First-principles data

| Crystal | Symmetry | System | Method | Remark | Result | observed |
|---|---|---|---|---|---|---|
| SnSr2O4 | Cmce | at 10 GPa | r2SCANh+SOC | - | calculated direct band gap 5.335 eV | SnSr2O4 (Cmce) at ambient pressure: optical gap 4.6 eV (roughly, at an unstated temperature, by optical absorption) |
| Al2Pt2RuCoTi2 | C222 | - | rSCAN | - | density of states N(E) averaged over approximately EF ± 0.4 eV 0.418 states/eV per atom; electron spin polarization in an energy window around EF 7.34 %; highest spin moment of any atom 1.620 Bohr magnetons | - |
| ordered Sc0.25Ga0.25Al0.5N | Cmmm | - | r2SCAN | without LO-TO splitting | highest optical phonon frequency at Γ 763 1/cm | - |
| Mg2BaS3 | P-3m1 | - | PET-OMat-S (machine-learned potential) | - | compression modulus 58 GPa | - |
| ZnPdZr4 | P4/mmm | - | r2SCAN | - | ρ_calc 7.375 g/cm3; average nearest-neighbor distance 2.906 Å; unit-cell parameter a 3.318 Å; length of lattice vector c 10.98 Å; average of the 12 shortest interatomic distances from the Zn site 3.044 Å | - |
| GaHg2CuS4 | I-42m | - | HSEsol | - | average electron effective mass 0.12 m₀ | - |
| ordered SrZr0.5Ti0.5O3 | C2/m | +1.6% biaxial strain in the (001) plane | r2SCAN | - | static relative permittivity 118.4 | - |
| Sc2B | P-3m1 | - | rVV10 | - | volume per atom 19.4 Å³ per atom | - |
| ordered Si0.5Ge0.125Sn0.375 | P2 | +1.2% uniaxial strain along [001] | GFN1-xTB (tight binding) | - | volume per atom 24.9 Å³ per atom | - |
| RuFrCl2F4 | P-1 | - | PBEsol | not the ground state; doubtful | direction-averaged hole mass mh (harmonic mean) 1.897 m₀ | - |
| BaNi2P4 | I4/mmm | - | r2SCAN | - | density of states N(E) averaged over approximately EF ± 0.2 eV 0.393 states/eV per atom | - |
| ordered In0.6Ga0.2Al0.2Sb | R3m | - | HSE06 | - | volume per atom 32.7 Å³ per atom | - |
| MoCaO4 | Cmcm | - | PBEsol | - | compression modulus 54 GPa | MoCaO4 (I41/a): bulk modulus 83 GPa |
| ordered Ga0.5Al0.5As0.5Sb0.5 | Pmm2 | - | r2SCAN | - | enthalpy of formation -0.35 eV per atom | - |
| PbCsBr3 | R-3c | - | HSE06 | - | calculated energy band gap 2.63 eV | - |
| La4N2S3 | C2/c | +1.5% uniaxial strain along [010] | r2SCAN | without LO-TO splitting | highest optical phonon frequency at Γ 536 1/cm | - |
| NaKPdC2 | P3m1 | - | PBEsol | - | lowest zone-center optical phonon frequency (negative if imaginary) 62.71 1/cm | - |
| IrSbTe | Pca21 | - | LDA | - | calculated energy band gap 0.51 eV | - |
| ScGaZnO4 | R3m | +1.5% biaxial strain in the (0001) plane | r2SCAN | - | unit-cell parameter a 3.320 Å; length of lattice vector c 25.16 Å; ρ_calc 5.061 g/cm3; average nearest-neighbor distance 1.969 Å; minimum distance from Zn to its nearest neighbors 1.956 Å; maximum first-shell Zn–neighbour separation r_max 2.002 Å | - |
| PdK2O2 | Immm | - | PBEsol | - | lowest zone-center optical phonon frequency (negative if imaginary) 99.49 1/cm | - |
| MgPt2In | I4/mmm | - | PBEsol | - | compression modulus 158 GPa | - |
| AgGa3 | P4/mmm | - | HSEsol+SOC | - | density of states N(E) averaged over approximately EF ± 0.2 eV 0.285 states/eV per atom | - |
| AgPtTi | P4/nmm | - | PBEsol | - | density of states N(E) averaged over approximately EF ± 0.2 eV 0.439 states/eV per atom; polycrystalline shear modulus in the Voigt-Reuss-Hill approximation 48.83 GPa; VRH Young's modulus 133.4 GPa; elastic tensor component C11 199.8 GPa; elastic tensor component C12 185.0 GPa; elastic tensor component C13 115.7 GPa | - |
| Mg2Cd4TeSSe4 | C2/m | -2.25% biaxial strain in the (001) plane | SevenNet-l3i5 (machine-learned potential) | without LO-TO splitting | highest optical phonon frequency at Γ 240 1/cm | - |
| CsCl-type KH | - | -2.4% biaxial strain in the (001) plane | PET-OMat-S+D3(BJ) (machine-learned potential) | - | volume per atom 17.6 Å³ per atom | unstrained KH (Fm-3m): volume 23.15 Å³/atom (diffraction) |
| Ir6WNb | P-6m2 | - | PBEsol | - | density of states N(E) averaged over approximately EF ± 0.2 eV 0.447 states/eV per atom; polycrystalline shear modulus in the Voigt-Reuss-Hill approximation 213.2 GPa; VRH Young's modulus 535.7 GPa; elastic tensor component C11 660.6 GPa; elastic tensor component C12 207.5 GPa; elastic tensor component C13 212.5 GPa | - |
| w-BN | P63mc | - | PBEsol on HSE06 bands+SOC | - | μh in the basal plane at room temperature 564.3 cm2/V·s; c-axis μp at room temperature 350.4 cm2/V·s; hole mobility parallel to the applied stress at room temperature 564.3 cm2/V·s; 300 K mobility of holes averaged over directions perpendicular to the stress 457.3 cm2/V·s | BN (cubic, F-43m): hole mobility 500 cm²/(V s) (300 K, p-type, acceptor concentration 5e18 cm-3), hole mobility 500 cm²/(V s) (300 K), hole mobility 500 cm²/(V s) (5e+18 carriers per cm³, Hall mobility, p-type) |
| Li2Ta2SeS3 | P3m1 | - | PBEsol | without LO-TO splitting | highest optical phonon frequency at Γ 451 1/cm | - |
| F | Fmmm | - | r2SCAN+D3(BJ) | doubtful: two programs disagree under rVV10 | calculated energy band gap 3.41 eV | - |
| Ga2MgTe4 | P-42m | - | r2SCAN | without LO-TO splitting | highest optical phonon frequency at Γ 268 1/cm | - |
| Bi2PdBa | Cmcm | - | PBEsol | - | volume per atom 30.0 Å³ per atom | - |
| BiSbSTeSe | Cm | - | r2SCAN+D3(BJ) | - | ρ_calc 6.530 g/cm3; average nearest-neighbor distance 2.791 Å; unit-cell parameter a 19.68 Å; unit-cell parameter b 4.142 Å; length of lattice vector c 7.160 Å; β (conventional cell) 97.16 ° | - |